Simulation summary

We ran DFT-r2SCAN on the (110) facet of Mo-Pt compound MoPt3 (space group Pmmm, No. 47) (film thickness 6.8 Å) and found that its work function is 5.4 eV. When a 2D slab of ε-InSe (space group P-6m2, No. 187) (1L nanosheet) is calculated with r²SCAN+D3(BJ), the cleavage energy is 0.3 J/m2. When a neutral missing Ag atom in Zr-Au-Ag compound ZrAu6Ag (space group C2/m, No. 12) (32-atom simulation cell) is calculated with DFT-PBEsol, the density of states within about 0.4 eV of the Fermi level is 0.428 states/eV per atom. We ran DFT-HSE06 on a neutral missing Te atom (next to 6 Ba) in barium tin telluride Ba2SnTe3 (space group P-3m1, No. 164) (relative to the pure elements, supercell of 24 atoms) (remark: doubtful: it includes the strain energy of another functional's geometry) and found that its formation energy is 4.4 eV. We ran DFT-PBEsol on the (11-20) surface of RbScHgBr6 (space group P312) (3.5 Å film) and found that its calculated band gap is 3.0 eV. When a neutral Al vacancy (site 2 of 3) in RuCu4Al10 (space group I4/mmm) (30-atom cell, from the pure elements) is calculated with PET-OMat-S (machine-learned potential), the formation energy is 1.9 eV. When Pt4Al5In (space group Cm) is calculated with DFT-HSE06, the volume is 17 Å³/atom. We ran r²SCAN+rVV10 on the bismuth gallium tin telluride BiGaSnTe (space group R3m, No. 160) and found that its density of states within about 0.4 eV of the Fermi level is 0.087 states/eV per atom. We ran DFT-HSE06 on the (100) facet of BaHgAsF (space group P4/nmm, No. 129) (film thickness 8.9 Å) (remark: doubtful: it includes the strain energy of another functional's geometry) and found that its surface energy is 0.5 J/m2. When a neutral missing Pd atom (next to 9 Au and 3 Pd) in Pd-Au compound Pd3Au4 (space group Immm, No. 71) (35-atom simulation cell) is calculated with DFT-PBEsol, the density of states within about 0.4 eV of the Fermi level is 0.692 states/eV per atom. When the (110) surface of ScHfZnIn (space group P4mm) (8.9 Å film) is calculated with DFT-PBEsol, the surface energy is 1.4 J/m2. When the Sc-Rh-Cu compound Sc3Rh4Cu (space group R-3m, No. 166) is calculated with SOGGA, the density of states within about 0.2 eV of the Fermi level is 0.425 states/eV per atom. When Si2GeO6 (space group C2) is calculated with DFT-r2SCAN, the density is 3.204 g/cm³, the mean distance to the nearest neighbour is 1.631 Å, the lattice constant a is 8.650 Å, the lattice constant b is 4.903 Å, the lattice constant c is 5.495 Å and the β of the conventional cell is 90.57 °. When TiCuNiAl (space group F-43m) is calculated with EAM (force field), the energy of mixing from TiCu2Al and TiNi2Al in the Fm-3m structure is 0.883 meV/atom. When a neutral Sc-on-Y antisite (site 1 of 2) in Y3Sc2InN6 (space group P-3m1) (36-atom cell, from the pure elements) is calculated with DFT-PBEsol, the formation energy is -0.3 eV. When P substituting for Se in Cu3NbSeTe3 (space group R3m) (1 in 4) is calculated with MACE-MPA-0 (machine-learned potential), the substitution energy is 1.2 eV. When the (001) facet of Ba-Pt-In compound BaPt4In6 (space group I-42m, No. 121) (film thickness 5.0 Å) is calculated with PET-OMat-S (machine-learned potential), the surface energy is 0.8 J/m2. We ran DFT-r2SCAN on a neutral Sb vacancy in NiSb2 (space group Pa-3) (24-atom cell) and found that its density of states within about 0.4 eV of the Fermi level is 0.415 states/eV per atom. When Re substituting for In in InGaZnO4 (space group R3m) (1 in 4) is calculated with DFT-r2SCAN (remark: doubtful: the moment doesn't fit the electron count, so bands are partly filled on this k-mesh), the net spin moment of the cell is 2.688 μB and the largest spin moment on one atom is 2.321 μB. We ran HISS on the (100) facet of Fe-Ir compound Fe2Ir (space group C2/m, No. 12) (film thickness 16.7 Å) (remark: doubtful: it includes the strain energy of another functional's geometry) and found that its surface energy is 2.5 J/m2. When Eu-site La in Eu-Pt-In compound EuPt4In (space group F-43m, No. 216) (1 out of 4) is calculated with DFT-PBEsol, the density of states within about 0.4 eV of the Fermi level is 1.213 states/eV per atom, the spin polarisation near the Fermi level is 67.45 %, the net spin moment of the cell is 19.81 μB and the largest spin moment on one atom is 6.613 μB. When TaWMo2Ge4Si4 (space group Imm2, No. 44) is calculated with r²SCAN+SOC, the density of states within about 0.4 eV of the Fermi level is 0.257 states/eV per atom. We ran PET-OMat-S (machine-learned potential) on Ba4SnTe3S12 (space group Pm, No. 6) (remark: doubtful: the cell and its end members may not have kept one structure) and found that its energy of mixing from BaTeS3 and BaSnS3 in the Pnma structure is 27.44 meV/atom. Experiment gives Ba3GeO (Pnma) an optical gap of 0.58 eV (at an unstated temperature, by diffuse reflectance, on a polycrystal). We ran sX-LDA on the (100) surface of Ba3GeO (space group Pnma) (11.3 Å film) (remark: doubtful: the gap is so narrow that the bands may be crossed or inverted) and found that its calculated band gap is 0.1 eV. We ran DFT-r2SCAN on the Sc-Pd-Zn compound Sc3Pd2Zn3 (space group P-62m, No. 189) and found that its density of states within about 0.4 eV of the Fermi level is 0.630 states/eV per atom. When neutral antisite I on the Br sublattice (2-fold site) in Zn3AsBr2I (space group Pm, No. 6) (relative to the pure elements, supercell of 28 atoms) is calculated with DFT (LDA) (remark: doubtful: it includes the strain energy of another functional's geometry), the formation energy is 0.3 eV. When As substituting for P in Ag2PO4 (space group Fddd) (1 in 6) is calculated with AM05 (remark: doubtful: it includes the strain energy of another functional's geometry), the substitution energy is 4.0 eV. When W-site Nb (site 3 of 3) in tungsten rhenium selenide W3ReSe8 (space group Pmm2, No. 25) (1 out of 6) is calculated with rev-vdW-DF2, the density of states within about 0.4 eV of the Fermi level is 0.327 states/eV per atom. We ran r²SCAN+rVV10 on ScTiMn4 (space group F-43m) (remark: doubtful) and found that its density of states within about 0.4 eV of the Fermi level is 0.799 states/eV per atom, its spin polarisation near the Fermi level is 29.34 % and its largest spin moment on one atom is 1.419 μB. We ran vdW-DF3-opt2 on a 2D slab of nickel sulfide NiS2 (space group P2_1/c, No. 14) (number of layers: 4) and found that its ionization energy is 5.1 eV. We ran optB88-vdW on Ti-site Sn (site 2 of 2) in zirconium titanium niobium nitride Zr2Ti4NbN7 (space group R-3m, No. 166) (25% Sn substitution) and found that its density of states within about 0.4 eV of the Fermi level is 0.326 states/eV per atom. When the (110) facet of Zr-In-Al compound Zr3In2Al (space group P4/mmm, No. 123) (film thickness 6.5 Å) is calculated with DFT-PBEsol, the calculated band gap is 0.0 eV.